Computed values

| formula | symmetry | theory | remark | V/N [Å3/atom] | measured |
|---|---|---|---|---|---|
| In4NAs3 | Amm2 | DFT-LDA | - | 24 | - |
| AgSb3O6 | P2/m | DFT-LDA | - | 14 | - |
| Ti2MoAl | Ama2 | r2SCAN meta-GGA | - | 16 | - |
| CdZn5Se6 | R3m | GGA-PBEsol | - | 23 | - |
| alpha-Zn2V2O7 | C2/c | HSE06 hybrid DFT | - | 13 | Zn2V2O7 (C2/m): volume 12.71 Å³/atom (diffraction) |
| Ir4RhAl5 | P4/m | r2SCAN+SOC | - | 13 | - |
| Sb2OSeS | P1 | DFT-LDA | doubtful: the cells may differ in a second way, such as a distortion that only some of them made, so their differences needn't come from the stated change | 22 | - |
| B3GaAs4 | P3m1 | r2SCAN meta-GGA | - | 16 | - |